DFT results

We ran r2SCAN on BeCrVO4 (Pnma) and found that its E_f is -2.66 eV/atom.
We ran r2SCAN on the Ni-Cu-Al compound Ni2Cu3Al6 (Immm, orthorhombic) and found that its E_f is -0.38 eV/atom.
When the Sc-Ni-Ga compound ScNiGa (P-62m, hexagonal) is calculated with r2SCAN, the E_f is -0.67 eV/atom.
We ran r2SCAN+U on Ni3MoO6 (nickel molybdenum oxide) (C2, monoclinic) and found that its E_f is -1.37 eV/atom.
We ran PBE on Sr7LaAs6 (strontium lanthanum arsenide) (R3, rhombohedral) and found that its E_f is -1.18 eV/atom.
We ran r2SCAN+U+rVV10 on MoMnTeBr3 (Cmc21, orthorhombic) and found that its E_f is -0.64 eV/atom.
We ran r2SCAN on Cs2NiGeBr6 (P-3m1) and found that its E_f is -1.24 eV/atom.
We ran r2SCAN on Ni3BH2 (Cmcm, orthorhombic) and found that its E_f is -0.09 eV/atom.
We ran r2SCAN on Rh2CrSb (I4/mmm) and found that its E_f is -0.36 eV/atom.
When CuZn2GaTe4 (copper zinc gallium telluride) (Pmn21, orthorhombic) is calculated with r2SCAN, the E_f is -0.44 eV/atom.
When the Nb-In-Sn compound Nb6InSn (F4132, cubic) is calculated with PBE, the E_f is -0.07 eV/atom.
We ran PBE on SrTiGe (P4/nmm) and found that its E_f is -0.46 eV/atom.
When Lu2BaS2I4 (C2/m, monoclinic) is calculated with PBE, the E_f is -1.66 eV/atom.
When LiSc3Al3Si2 (P-62m) is calculated with r2SCAN, the E_f is -0.57 eV/atom.
When BaFeS2O8 (P-1, triclinic) is calculated with r2SCAN+U, the E_f is -2.08 eV/atom.
We ran r2SCAN+U on CoO (P42/mnm) and found that its E_f is -1.20 eV/atom. In the lab, CoO (Fm-3m) shows a formation enthalpy of -237.9 kJ/mol.
When SbAsO3 (P213, cubic) is calculated with PBE, the E_f is -1.21 eV/atom.
We ran r2SCAN+U on Ni3CoO4 (nickel cobalt oxide) (Pm-3m, cubic) and found that its E_f is -1.23 eV/atom.
We ran r2SCAN on Ni2Ge (dinickel germanide) (Pnma, orthorhombic) and found that its E_f is -0.26 eV/atom. Experiment gives Ni2Ge (Pnma) a formation enthalpy of -0.38 eV/atom (298 K).
We ran PBE on PbThF6 (P-6m2) and found that its E_f is -3.39 eV/atom.
We ran r2SCAN on PdXe2F2 (I4/mmm, tetragonal) and found that its E_f is -0.70 eV/atom.
We ran r2SCAN+rVV10 on Cs2Ba(CO3)2 (R-3m) and found that its E_f is -2.16 eV/atom.
We ran PBE on TbMgAg (P-62m) and found that its E_f is -0.29 eV/atom.
We ran r2SCAN+rVV10 on Ruddlesden-Popper HfSr2O4 (I4/mmm, tetragonal) and found that its E_f is -3.49 eV/atom.